Simulation summary

[PBEsol] BAl2P2As (space group Imm2): direction-averaged hole mass mh (harmonic mean) = 0.298 m_e
[PBEsol] SnSb2Te4, 2D slab: E_vac − E_VBM = 4.8 eV
[PBEsol] RuNiSi2 (space group P21): unit-cell edge length a = 4.559 Å, lattice parameter b = 4.602 Å, c-axis lattice parameter = 4.560 Å, density = 7.495 g/cm3, ⟨dNN⟩ = 2.368 Å, ∠(a, c) of the conventional cell = 90.03 deg
[PBEsol] Pt4GePb (space group P-6m2): heat of formation = 0.0 eV per atom
[PBEsol] Ca4Bi2O (space group I4/mmm): lowest ω_opt(Γ) (< 0 if imaginary) = 59.82 1/cm
[PET-OMAD-S (machine-learned potential)] Hf2TiWSi8 (space group C222): cell volume per atom = 15 Å3/atom
[LDA] TiTaSi4 (space group P21/m), -0.5% equibiaxial strain in (001): cell volume per atom = 14 Å3/atom
[PBEsol] TiSi3O8 (space group R-3m), -1.5% equibiaxial strain in (11-20): perpendicular strain ε⊥ along the (11-20) normal = 1.639 %
[GFN1-xTB (tight binding)] BAs (space group P-6m2): isotropic shear modulus μ (Hill approximation) = 36.67 GPa, VRH-averaged elastic modulus E = 94.22 GPa, elastic tensor component C11 = 397.1 GPa, elastic tensor component C12 = 153.2 GPa, elastic tensor component C13 = -0.69 GPa [experiment: BAs (cubic, F-43m): shear modulus = 128 GPa, Young's modulus = 388 GPa (single crystal)]
[LDA (VWN)] CrTaTe4 (space group P-6m2) (remark: doubtful: the cells may be in different spin or electronic states, so their differences needn't come from the stated change): density of states N(E) averaged over approximately EF ± 0.2 eV = 0.865 states/eV per atom
[vdW-DF] ordered Ta0.5Nb0.5 (space group P21/m): cell volume per atom = 19 Å3/atom
[LDA (VWN)] LaLuO3 (space group R-3c), at 16 GPa: calculated direct band gap = 3.678 eV [experiment: LaLuO3 (perovskite, Pnma) at ambient pressure: optical gap = 5.6 eV]
[PBE] Ba4Cd3Cr2As6 (space group Cmcm): largest on-site spin moment = 3.830 μ_B
[PBE+D4] zinc-blende InSb (space group F-43m), +1% biaxial strain in the (111) plane: lowest ω_opt(Γ) (< 0 if imaginary) = 172.7 1/cm
[PBE+U] Ba4La2Ni6O13 (space group Fmmm): largest on-site spin moment = 1.770 μ_B
[optB88-vdW] RuFe2Pt (space group P4/mmm), +1% equibiaxial strain in (001): calculated energy band gap = 0.0 eV
[HSE06@PBE] ordered HfNCl0.5Br0.5, 2D slab: calculated direct band gap = 3.654 eV
[PBE] ordered WS1.5Se0.5, 2D slab, uniaxial Δa/a0 = +4% at fixed transverse dimensions, with a the shortest lattice vector: strain energy = 18.19 meV per atom, in-plane uniaxial stress (+ tensile, − compressive) = 4.762 N/m
[EAM (force field)] TiCu (space group P-6m2), pressure: 1.5 GPa (remark: doubtful: it relaxed to a cell whose proportions differ from the given one's by over 8%): cell volume per atom = 15 Å3/atom [experiment: TiCu (P4/mmm) at ambient pressure: volume = 14.08 Å³/atom (diffraction)]
[PBE] WTeO6 (space group P4/mbm) (remark: doubtful: it includes the strain energy of another functional's geometry): heat of formation = -1.2 eV per atom
[PBE] LaSbTe (space group P4/nmm), +1.6% equibiaxial strain in (110): cell volume per atom = 32 Å3/atom
[r²SCAN] Pd8Ta3Si (space group P-6m2): density = 12.67 g/cm3, ⟨dNN⟩ = 2.613 Å, unit-cell edge length a = 4.459 Å, c-axis lattice parameter = 10.82 Å, mean distance between the Ta site and its first-shell neighbors = 2.755 Å
[PBEsol] TiV2NbO8 (space group Pmmm), pressure: 10 GPa: net spin moment = 0.2 μB/atom
[HSE06@PBE] ordered Hf0.5Zr0.5O2 (space group R-3m): calculated direct band gap = 5.614 eV
[PBE] Hf2CoNi3Si4 (space group C222): density of states N(E) averaged over approximately EF ± 0.2 eV = 0.543 states/eV per atom, DOS spin polarization near EF = 2.84 %, largest on-site spin moment = 0.594 μ_B
[PBE+D3(BJ)] PdAs2 (space group I4/mmm): density of states N(E) averaged over approximately EF ± 0.2 eV = 0.410 states/eV per atom, average vF = 7.920 10⁵ m/s
[LDA] Nb2SeTe3, sheet, +0.8% uniaxial strain along a shortest lattice vector: vacuum work function = 5.3 eV
[MACE-MPA-0+D3(BJ) (machine-learned potential)] BiTaO4 (space group Cmmm): cell volume per atom = 14 Å3/atom [experiment: BiTaO4 (Pnna): volume = 13.72 Å³/atom (diffraction)]
[r²SCAN] ordered Ba0.5Ca0.5TiO3 (space group Fm-3m), (111) plane strained biaxially by +1.5%, remaining dimensions unchanged: strain energy = 7.482 meV per atom, mean in-plane stress (negative in compression) = 6.372 GPa
[PET-OMat-S (machine-learned potential)] ordered ZnZr0.5Ti0.5O3 (space group C2/m), +2% equibiaxial strain in (001): strain energy = 6.638 meV per atom, mean in-plane stress (negative in compression) = 4.128 GPa
[LDA] BaCu3O4 (space group Cmmm) (remark: doubtful): c-axis lattice parameter = 3.911 Å [experiment: a = 5.5, b = 10.98, c = 3.92 Å (diffraction, on the paper's own axes)]
[PET-OMAD-S (machine-learned potential)] ordered Cd0.5Zn0.5Te (space group P3m1): compression modulus = 43 GPa